crystal	space group	system	functional	remark	result	experimental value
Hf₅P₄	I4/m, #87	-	PET-OMAD-S (machine-learned potential)	-	elastic constant C44 34.71 GPa; Poisson's ratio (Hill average) 0.346; longitudinal speed of sound in a polycrystal 4.258 km/s; transverse speed of sound in a polycrystal 2.067 km/s; elastic Debye temperature 252.9 K	-
CrHf₄CN₄	I4mm, #107	-	HSE	-	net magnetic moment 0.32 μB per atom	-
NaK₂GeOF₅	I4mm, #107	(110) biaxial strain, ε = +2.25%	HSE	-	lattice constant a 5.856 Å; lattice constant c 8.622 Å; density 3.200 g/cm³; mean distance to the nearest neighbour 2.088 Å; shortest distance from K to its first shell of neighbours 2.924 Å; longest distance from K to its first shell of neighbours 3.067 Å	-
bct Sn	I4/mmm, #139	-	r²SCAN	-	bulk modulus 51 GPa	bulk modulus 56.65 GPa (body-centered tetragonal, high-pressure phase, extrapolated to zero pressure, diamond anvil XRD)
alpha-PbO2-type GeO₂	-	-	MS-B86bl	-	volume 9.4 Å³ per atom	GeO2 (P42/mnm): volume 9.26 Å³/atom (diffraction)
FeAg₈	I4/mmm, #139	-	r²SCAN	not the ground state	volume 16.9 Å³ per atom	-
MnCu₂SiSSe₃	Cm, #8	-	r²SCAN	-	largest spin moment on one atom 4.359 μB; median energy of the optical transitions 5.014 eV	-
C₁₂H₈N₂O₄	P1̄, #2	-	r²SCAN+D3(BJ)	-	bulk modulus 28 GPa	-
RuNbLiGe	F4̄3m, #216	same cell size and shape as LiNbRuSi	r²SCAN	-	shear modulus (Hill average) 91.92 GPa; Young's modulus (Hill average) 240.3 GPa; elastic constant C11 281.7 GPa; elastic constant C12 171.0 GPa; elastic constant C44 129.1 GPa	-
SnCa₂Ba₄GeTe₈	C2/m, #12	+3% shear, axes [001] and [010]	r²SCAN	-	calculated band gap 1.73 eV	-
Ge₂SnS₂Te	I4/mmm, #139	-	r²SCAN	-	formation energy -0.04 eV per atom	-
Au₂AgSb	Pmmm, #47	-	DFT-LDA	-	calculated band gap 0.00 eV	-
ordered CdSe₀.₅Te₀.₅	P4̄m2, #115	uniaxial [100] strain of +3%, laterally clamped	CHGNet 0.3.0+D3(BJ) (machine-learned potential)	-	energy relative to the unstrained cell 4.514 meV/atom; uniaxial stress, positive in tension 1.405 GPa	-
Al₂GaCo	Cmcm, #63	(010) biaxial strain, ε = -3%	GGA-PBEsol	-	volume 13.3 Å³ per atom	-
C16H11IO	P1	-	r²SCAN+D3(BJ)	-	hole mass (harmonic mean over directions) 2.393 m_e	-
Sn₂Mg₂CsAs₃	Pmmm, #47	-	r²SCAN	-	density of states within about 0.2 eV of the Fermi level 0.155 states/eV per atom	-